According to r²SCAN, cubic Rh2CrIn (space group Fm-3m) has a G of 40 GPa and a modulus of elasticity of 112 GPa.

According to the study of a defect (r²SCAN, against HSE06's band edges), interstitial Li in trigonal Ba2CaO3 (space group P-3m1) has an E_form (mid-gap Fermi level, growth conditions favoring the defect) of -1.00 eV and a midgap interstitial formation energy E_form relative to the elemental phase of -1.25 eV.

According to HSE, Hf3SiO8 (space group I-42m) has a mean atomic volume of 10.6 Å3/atom.

At the a learned potential, on slabs that it relaxed and DFT didn't level, orthorhombic Zr4GeC2 (space group Cmcm) shows an average surface energy of the equilibrium crystal shape from slabs relaxed with a machine-learned potential rather than DFT of 2.198 J/m^2, a Wulff area fraction of the main facet family from slabs relaxed with a machine-learning potential but not with DFT of 45 %, a flatness of the Wulff polyhedron based on surface slabs relaxed only with a machine-learned force field of 1.01, an elongation of the Wulff polyhedron based on surface slabs relaxed by a machine-learned force field instead of DFT of 1.06 and a sphericity Ψ of the Wulff construction from slabs optimized with a machine-learned interatomic potential and not with DFT of 0.92.

At the r²SCAN+D4 level, rhombohedral GaSiSe (space group R-3m) shows an E_form of -0.45 eV/atom.

At the r²SCAN+rVV10 level, tetragonal Cu2ZnSnSe4 (space group I-42m) shows a density ρ of 5.72 g/cm3, an energy above the lowest-energy combination of other phases of 11 meV atom⁻¹, a cohesive energy E_c of 3.48 eV/atom and a N(E_F) of 0.00 per eV per atom. Experimentally, it has a density of 5.67 g/cm³ (stannite, 298 K).

At the r²SCAN level, Sc2Zr2Co2In5 (space group P2/m) shows a largest atom-resolved magnetic moment of 1.07 Bohr magnetons, a magnetization of 0.00 T, an abs(P(E_F)) of 0.00 % and an energy by which FM order is favored over the best competing order of -23 meV per magnetic atom.

According to G₀W₀@r²SCAN, tetragonal TlGaTe2 (space group I4/mcm) (start: r²SCAN) has a min. E_g^dir (G0W0, r2SCAN start) of 1.27 eV and an energy difference between the lowest direct and fundamental quasiparticle gaps (G₀W₀, r²SCAN starting point) of 0.02 eV.

At the r²SCAN level, the (100) surface plane of cubic Mg3CdSe4 (space group P-43m) shows a surface energy of 0.69 J/m^2.

According to r²SCAN, cubic MnRu16Si15 (space group Fm-3m) has a G of 111 GPa and a modulus of elasticity of 293 GPa.

At the G₀W₀@r²SCAN level, orthorhombic CrVO4 (start: r²SCAN) shows a QP gap E_g from r2SCAN-based G0W0 of 3.11 eV, a smallest direct QP gap between same-spin bands from single-shot GW on r2SCAN of 3.25 eV, a spin splitting of the conduction band edge (r2SCAN+G0W0) of 0.00 eV and a quasiparticle spin splitting of the VB edge in r²SCAN-based G_0W_0 of 0.00 eV. When CrVO4 (Cmcm) is measured, the optical gap is 2.62 eV (from a Tauc plot for direct transitions, at room temperature, by optical absorption, on a pressed polycrystalline pellet).

According to r²SCAN, afwillite (Ca3Si2O6(OH)2·2H2O) has a mean atomic volume of 10.2 Å3/atom. When it is measured, the volume is 10.23 Å³/atom (diffraction).

According to r²SCAN, orthorhombic CeNi3In6 (space group Pmmn) has a mean atomic volume of 19.9 Å3/atom.

According to RPBE, the (301) surface plane of tetragonal CuAu6Zn2 (space group P4_2/mnm) has a H adsorption energy (RPBE) of 0.21 eV, an adsorption energy of OOH calculated with the RPBE functional of 3.84 eV and a relative adsorption energy E_ad(H) − E_ad(OOH) at the RPBE level of -3.63 eV.

According to HSE, β-Li3PO4 (space group Pmn2_1) has a net magnetization of 0.00 Bohr magnetons per atom.

According to HSEsol, triclinic Tl8MgSn7P8S32 (space group P1) has a calculated electronic band gap of 2.27 eV.

According to evGW0 from r²SCAN, tetragonal CaLa2Se4 (space group I-42d) has an E_g^dir (evGW₀) of 3.48 eV.

According to the study of adsorption in HSE06 (starting from r²SCAN's structures), the (112) surface plane of tetragonal Rh2HfSn (space group I4/mmm) has a chlorine adsorption energy calculated with the HSE06 hybrid functional of -1.77 eV, a HSE06 adsorption energy of CO of -1.39 eV and a HSE06-calculated ΔE_Cl* − ΔE_CO* of -0.39 eV.

At the r²SCAN level, cubic Pd2AuBi (space group Fm-3m) shows an E_form of -0.19 eV/atom.

According to r²SCAN+rVV10, the (110) surface of MgGeAs2 (space group I-42d) (atoms: as cut) has a semilocal ionization energy of 4.98 eV and an EA (semi-local DFT) of 3.88 eV.

At the r²SCAN level, rhombohedral La2Ni3Ir (space group R-3m) shows a mean atomic volume of 16.9 Å3/atom.

According to r²SCAN, Th3Pd12Hg (space group P4/mmm) has a density ρ of 12.62 g/cm3, an energy above the lowest-energy combination of other phases of -4 meV atom⁻¹, a cohesive energy E_c of 5.02 eV/atom and a N(E_F) of 0.16 per eV per atom.

According to r²SCAN, the (010) surface of La2Sn5 (space group Cmmm) has a surface energy of 0.77 J/m^2.

At the r²SCAN level, the (10-10) surface plane of hexagonal HfTi2N (space group P6_3/mmc) shows a surface energy of 2.04 J/m^2.

According to r²SCAN, orthorhombic Sc5Pd2Ga5 (space group Immm) has a density ρ of 5.93 g/cm3, an energy above the lowest-energy combination of other phases of 38 meV atom⁻¹, a cohesive energy E_c of 4.29 eV/atom and a N(E_F) of 0.66 per eV per atom.

At the r²SCAN level, Mn5Rh6Al (space group Cmmm) shows a crystal elongation from the Wulff construction of 1.01, a flatness of the equilibrium crystal habit of 1.01, a surface energy weighted by Wulff facet area fractions of 2.071 J/m^2, an E_f of a 5 nm nanoparticle of -0.336 eV/atom and a particle sphericity from the Wulff construction of 0.94.

At the HSE level, Ra2WO5 (space group P1) shows a calculated electronic band gap of 4.04 eV.

At the r²SCAN level, MoSi2-type Ti2Pd (space group I4/mmm) shows a mean atomic volume of 15.9 Å3/atom. Measurements on it find a volume of 16.00 Å³/atom (diffraction).

According to HSE06 with 12% exact exchange, monoclinic Sr2FeSbO6 (space group C2/m) (share: 12) has a HSE06 band gap with 12% exact exchange of 1.98 eV.

At the r²SCAN0 level, TlSr23Zr4O32 (space group Cmmm) shows a mean atomic volume of 17.2 Å3/atom.

At the r²SCAN+rVV10 level, tetragonal GaTiTaO6 (space group P4_2nm) shows a bulk modulus B of 241 GPa.

According to r²SCAN, rhombohedral Bi2SnSe4 (space group R-3m) has a G of 17 GPa and a modulus of elasticity of 41 GPa.